{"formula": "AgCaZn", "sg": "C2/m, monoclinic", "xc": "r²SCAN", "E_f [eV/atom]": -0.30}
{"formula": "Ti3Ru4Si", "sg": "Im-3m", "xc": "r²SCAN", "E_f [eV/atom]": -0.88}
{"formula": "AgCs5Se27Ti6", "sg": "P31c, trigonal", "xc": "r2SCAN+rVV10", "E_f [eV/atom]": -0.98}
{"formula": "TcSb2", "sg": "Pnnm", "xc": "r²SCAN", "E_f [eV/atom]": -0.06}
{"formula": "Tl2SrSe2", "sg": "R-3m", "xc": "r²SCAN", "E_f [eV/atom]": -1.22}
{"formula": "breyite (CaSiO3)", "sg": "P-1", "xc": "r2SCAN+rVV10", "E_f [eV/atom]": -3.31, "experimental value": "formation enthalpy -1635 kJ/mol (298 K, Kubaschewski's thermochemical tables)"}
{"formula": "Al3HfZr12", "sg": "P4/mmm, tetragonal", "xc": "r²SCAN", "E_f [eV/atom]": -0.20}
{"formula": "LuO6PaSr2", "sg": "P21/c, monoclinic", "xc": "r²SCAN", "E_f [eV/atom]": -3.65}